Calculations on As₂CaMgZn (P3m1) with r2SCAN yield a mass density of 4.23 g/cm^3, a signed distance to the hull of all other phases (positive above) of -2 meV/atom and an atomisation energy per atom of 3.18 eV atom⁻¹.

Calculations on B₂ReTa₂(110) (P4/mbm) with r2SCAN yield a surface formation energy of 3.47 J/m².

Calculations on Na4Ni(PO4)2 (P21/c) with r2SCAN+U yield a mass density of 2.90 g/cm^3 and a signed distance to the hull of all other phases (positive above) of 24 meV/atom.

Calculations on GeS₂Sr₂Te₂(112̄) (P2₁/m) with r2SCAN+rVV10 yield a surface formation energy of 0.48 J/m².

Calculations on Ba₈O₂₂V₇ (R3̄m) with HSE06 yield a calculated bandgap of 0.35 eV.

With r2SCAN, without spin-orbit coupling, over all directions, we obtain for cubic AsB an effective mass of electrons of 0.30 m_e.

Calculations on BaGe₂Pt₅ (Pnma) with r2SCAN yield a mass density of 13.90 g/cm^3, a signed distance to the hull of all other phases (positive above) of 40 meV/atom, an atomisation energy per atom of 5.39 eV atom⁻¹ and a D(EF) of 0.46 per eV per atom.

With derived from displacements and Berry phases for the dielectric response (r2SCAN+U), we obtain for ZnCoSi2O6 (C2/c) an ω_min of the polar optical modes of 157 cm^-1.

Calculations on Sn2O3 (P21/c) (temperature: 300, grain: 20) with Boltzmann equation in r2SCAN+rVV10 yield an orientation-averaged phonon thermal conductivity at 300 K from r²SCAN Boltzmann transport calculations of 9.02 W/(m·K), a smallest principal value of the lattice thermal conductivity tensor at 300 K from the Boltzmann transport equation with r²SCAN of 3.04 W/(m·K), a max-to-min anisotropy ratio of the phonon thermal conductivity at 300 K from r²SCAN BTE calculations of 4.50, a r2SCAN BTE mode-averaged phonon linewidth normalized by frequency at 300 K of 1.00 %, a fractional contribution of intermode tunnelling to κph at T = 300 K from the phonon Boltzmann equation in r2SCAN of 2.00 % and a r²SCAN κl,avg at T = 300 K and grain size d = 20 nm of 2.54 W/(m·K).

With r2SCAN, with independent particles, we obtain for BCo (Pnma) a film extinction coefficient at 365 nm of 1.88 and a real part of the film's complex refractive index at 365 nm of 2.43.

Calculations on SSb₃Sc₄(201) (Cmmm) with r2SCAN+rVV10 yield a surface formation energy of 0.65 J/m².

Experimentally, Fe2O3 (R-3c) has a thermal conductivity of 11.3 W/(m K) (300 K). Calculations on hematite (Fe₂O₃) (temperature: 300) with Boltzmann equation in r2SCAN+U (remark: without scattering by spins) yield an average lattice thermal conductivity at 300 K (r2SCAN+U) of 14.6 W/(m·K), a lowest directional κL at 300 K (r2SCAN+U, phonon BTE) of 14.26 W/(m·K) and a r2SCAN+U Boltzmann-transport phonon thermal conductivity anisotropy factor (highest/lowest direction) at T = 300 K of 1.07.

Calculations on FeO₈RbTi₃ (Cm) with r2SCAN+U yield a ΔEf of -2.87 eV atom⁻¹.

Calculations on Ca2CoTaO6 (P21/m) with r2SCAN yield a shear modulus of elasticity of 88 GPa and a modulus of elasticity of 226 GPa.

Calculations on Mo₄Si₃V (I4/mcm) with r2SCAN yield a shear modulus of elasticity of 134 GPa and a modulus of elasticity of 340 GPa.

With Boltzmann equation in r2SCAN+U, we obtain for LiVSiO4 (Cmcm) a relative coherence contribution to the lattice thermal conductivity at 300 K (r2SCAN+U) of 2.95 % and a mode-averaged phonon linewidth normalized by frequency at 300 K in r2SCAN with a Hubbard U correction of 2.1 %.

Calculations on Fe₂O₄Si (Pnma) (double counting: following, kelvin: 600) with PBEsol+DMFT at 600 K yield a DMFT magnetic-ion character of the band-edge states (lesser of the two edge values, 0 if there is no gap or a broad band defines it) of 0.00 %.

Calculations on Mg₄O₅V (C2/m) (temperature: 300) with Boltzmann equation in PET-OMat, on a structure that the potential relaxed and DFT didn't yield a mode-averaged relative phonon linewidth ⟨Γ/ω⟩ (MLFF + BTE, 300 K) of 1.01 %, a coherence fraction κC/κL at 300 K (MLIP, BTE) of 3.31 %, a proportion of heat-carrying phonon scattering due to 4-phonon interactions at 300 K (Peierls-Boltzmann equation, machine-learning force field) of 8.7 % and a mean free path above which phonons carry half of the heat at 300 K (Boltzmann transport, machine-learned potential) of 28.7 nm.

Calculations on GeSe₄Th₅(105) (Immm) with r2SCAN yield a WF of 2.88 eV.

With r2SCAN, we obtain for Bi₃CuTi₅ (P6₃/mcm) a net transport spin polarization along the majority-spin direction of 0.00 %, a min. plasma freq. over all directions of 2.14 eV, a ħω_p (largest principal component) of 3.08 eV, a ρλ figure of merit of 23.8 10⁻¹⁶ Ω m², a ρλ figure of merit along the optimum axis of 15.6 10⁻¹⁶ Ω m² and a worst-axis ρλ product of 32.2 10⁻¹⁶ Ω m².

With r2SCAN+rVV10, we obtain for TaW₇(112) (P4/mmm) a surface formation energy of 3.86 J/m².

Calculations on BaCuS₃Sc (Cmcm) with HSE06, with r2SCAN's spin-orbit correction yield a calculated bandgap of the photodiode absorber of 1.74 eV.

Calculations on Rh₅W (P6̄2m) with r2SCAN, intrinsic part, bands filled at 300 K yield a spin-Hall conductivity (SHC) at the r²SCAN level of 570 ħ/e S/cm and a SHC for spin along the spin-current direction (r2SCAN) of 542 ħ/e S/cm.

With r2SCAN+D4, we obtain for As₃SbTe₆(102) (P2₁/m) a surface formation energy of 0.24 J/m².